Simulation summary

formula  symmetry  system  theory  remark  average volume per atom [Å³/atom]  observed
Ni₃In₂S₂  R3̄m, #166  -  PET-MAD-S 1.6 (machine-learned potential)  -  16.1  -
W₆PdZn  P4/mmm, #123  -1.6% uniaxial strain parallel to [110]  PET-OMAD-S (machine-learned potential)  -  15.1  -
Ni₃SnPbS₂  R3̄m, #166  (0001) biaxial strain, ε = +3%  r2SCAN  -  17.5  -
MgMo₄Al  C2/m, #12  (001) biaxial strain, ε = -1.2%  PBEsol  -  15.7  -
MgCr2O4  Fd-3m  -  PBE  not the ground state  10.7  volume 10.33 Å³/atom (diffraction)
Hf₄Al₂CN  P3̄m1, #164  (0001) biaxial strain, ε = +1%  PBEsol  -  16.0  -
Pt₄SSe₄Te₃  Pm, #6  -  PBE+D3(BJ)  -  21.1  -
anti-K2NiF4-type Ca₄Bi₂O  -  -3% uniaxial strain parallel to [001]  MACE-MPA-0+D3(BJ) (machine-learned potential)  -  25.7  -
Fe₃Pd₅Ag₂  C2/m, #12  -  PBE  -  15.0  -
CrCl₂ (chromium(II) chloride)  Pnn2, #34  -  SevenNet-0 (machine-learned potential)  -  24.8  CrCl2 (Pnnm): volume 22.88 Å³/atom (diffraction)
W2SSe3  Pmn21  -  MACE-MPA-0+D3(BJ) (machine-learned potential)  -  20.1  -
RuCoNi2Al4  R-3m  -0.8% biaxial strain in the (0001) plane  PET-OMat-S (machine-learned potential)  -  12.2  -
GeSi₃O₈  P3, #143  at 6 GPa  PET-OMAD-S+D3(BJ) (machine-learned potential)  -  14.1  -
Sr3Ru2SnO9  P4/mmm  -1% biaxial strain in the (110) plane  MACE-MPA-0 (machine-learned potential)  -  12.9  -
ZrScInC  P6̄m2, #187  (101̄0) biaxial strain, ε = -1%  r2SCAN  -  18.2  -
zinc silicate-II  -  (001) biaxial strain, ε = -2%  rigid-ion Morse (force field)  -  11.2  unstrained Zn2SiO4 (R-3): volume 12.46 Å³/atom (diffraction)
Ti4NbN5  R-3m  -  r2SCAN  -  9.7  -
SnW2MoS8  P3m1  -1% uniaxial strain along [11-20]  GFN1-xTB (tight binding)  doubtful: it relaxed to a cell whose proportions differ from the given one's by over 8%  17.0  -
HfTaNb₂N₄  P2/m, #10  at 7.5 GPa  PET-OMAD-S (machine-learned potential)  -  10.5  -
Sr₂ZrSnO₆  C2/m, #12  -  SevenNet-0 (machine-learned potential)  -  14.1  -
BiSbSe₂  P3m1, #156  -  PBE+D3(BJ)  -  28.5  -
TaGe  F4̄3m, #216  at 4 GPa  PET-OMAD-S (machine-learned potential)  -  23.1  -
Mn₂O₃ (manganese(III) oxide)  R3̄c, #167  AFM, alternating (101̄0) planes  PBEsol  -  9.8  Mn2O3 (Ia-3): volume 10.43 Å³/atom (diffraction)
W₂S₃Te  P3m1, #156  -  LDA  -  18.7  -